Calculated properties

Sb3GaPAs3 [Pmm2] was studied in PBEsol, where its cell volume per atom equals 23.4 Å³/atom.

Within r2SCAN, Sc2AlN3 [Immm] is found to have a cell volume per atom of 10.5 Å³/atom.

ZrAg [Pm-3m] was studied in r2SCAN, where its cell volume per atom equals 20.1 Å³/atom. As measured, ZrAg (P4/nmm) has a volume of 19.85 Å³/atom (diffraction).

AgLaNb2O7 [I-4m2] (at p = 2.5 GPa) was studied in PBEsol, where its cell volume per atom equals 14.1 Å³/atom. As measured, AgLaNb2O7 (I41/acd) at ambient pressure has a volume of 14.63 Å³/atom (diffraction).

MgCu2-type ZrV2 was studied in SevenNet-0 (machine-learned potential), where its cell volume per atom equals 16.6 Å³/atom. Measurements on it find a volume of 17.23 Å³/atom (diffraction).

SrPbSn2O6 [P4/mmm] was studied in PBE, where its cell volume per atom equals 14.3 Å³/atom.

Within PET-OMat-S (machine-learned potential), Zn6SnSe7 [I4/mmm] is found to have a cell volume per atom of 20.7 Å³/atom.

Within PBEsol, yttrium orthoscandate [P63/mmc] is found to have a cell volume per atom of 13.3 Å³/atom.

Within PBEsol, ZrSiCSn [Pmm2] is found to have a cell volume per atom of 18.1 Å³/atom.

Within r2SCAN, Hf3Nb3C4 [P3m1] is found to have a cell volume per atom of 14.3 Å³/atom.

Within PET-OMat-S+D3(BJ) (machine-learned potential), cubic HfO2 [Fm-3m] is found to have a cell volume per atom of 10.7 Å³/atom. Measurements on it find a volume of 11.15 Å³/atom (diffraction).

rock-salt RbBr [Fm-3m] (-2% uniaxial strain along [001]) was studied in r2SCAN+D3(BJ), where its cell volume per atom equals 39.7 Å³/atom. Experimentally, unstrained RbBr (Fm-3m) has a volume of 40.65 Å³/atom (diffraction).

Within PET-MAD-S 1.6 (machine-learned potential), PtNi3Al4 [P4/mmm] is found to have a cell volume per atom of 12.4 Å³/atom.

KCu4S3 [P4/mmm] was studied in r2SCAN, where its cell volume per atom equals 17.3 Å³/atom.

HfWTe8 [P422] was studied in MACE-MPA-0 (machine-learned potential), where its cell volume per atom equals 30.1 Å³/atom.

InSbTe3 [Immm] (at p = 6 GPa) was studied in PBE, where its cell volume per atom equals 28.7 Å³/atom.

Within PBEsol, cubic lanthanum aluminium oxide [Pm-3m] (under biaxial strain of +1% in the (111) plane) is found to have a cell volume per atom of 10.9 Å³/atom. Experimentally, unstrained LaAlO3 (Pm-3m) has a volume of 11.11 Å³/atom (diffraction).

Within GFN1-xTB (tight binding), GeSi2 [P-3m1] is found to have a cell volume per atom of 22.7 Å³/atom.

K2NiF4-type Sr2ZrO4 (uniaxially strained by -0.8% along [001]) was studied in WC, where its cell volume per atom equals 15.3 Å³/atom.

Within PBEsol, α-zirconium [P63/mmc] is found to have a cell volume per atom of 22.5 Å³/atom. In experiments on Zr (P63/mmc), the volume is 23.28 Å³/atom (diffraction).

Within PET-OMat-S+D3(BJ) (machine-learned potential), LiIO3 [P63] (+3% uniaxial strain along [0001]) is found to have a cell volume per atom of 13.2 Å³/atom. Experiment gives unstrained LiIO3 (P63) a volume of 13.44 Å³/atom (diffraction).

Within PET-OMat-S (machine-learned potential), copper germanium telluride [Imm2] (under biaxial strain of -2% in the (100) plane) is found to have a cell volume per atom of 27.0 Å³/atom.

Within PET-MAD-S 1.6 (machine-learned potential), GaAlO3 [P21] (uniaxially strained by +1.5% along [100]) is found to have a cell volume per atom of 13.9 Å³/atom.

MnCoNi2B2 [Fmm2] was studied in MACE-MPA-0 (machine-learned potential), where its cell volume per atom equals 8.8 Å³/atom.

Within SevenNet-l3i5 (machine-learned potential), beta-quartz germanium(IV) oxide is found to have a cell volume per atom of 16.8 Å³/atom. In experiments on GeO2 (P42/mnm), the volume is 9.21 Å³/atom (diffraction).

Within PBE, TaNbSe5 [Pm] is found to have a cell volume per atom of 28.7 Å³/atom.

Within SevenNet-l3i5 (machine-learned potential), η-Cu2In is found to have a cell volume per atom of 15.4 Å³/atom.

zinc blende cadmium(II) selenide [F-43m] (uniaxially strained by -3% along [001]) was studied in bond-order (force field), where its cell volume per atom equals 27.4 Å³/atom. In the lab, unstrained CdSe (P63mc) shows a volume of 28.05 Å³/atom (diffraction).

Within PBE, La2FeAlO6 [P4/mmm] (at p = 4.5 GPa) is found to have a cell volume per atom of 11.0 Å³/atom.

Within PET-OMat-S+D3(BJ) (machine-learned potential), TiSnSe4 [P3m1] (at p = 1.5 GPa) is found to have a cell volume per atom of 22.6 Å³/atom.

Within PBE, PbBi [R-3m] is found to have a cell volume per atom of 32.1 Å³/atom.

Within PBEsol, MgZnO2 [P4mm] is found to have a cell volume per atom of 9.6 Å³/atom.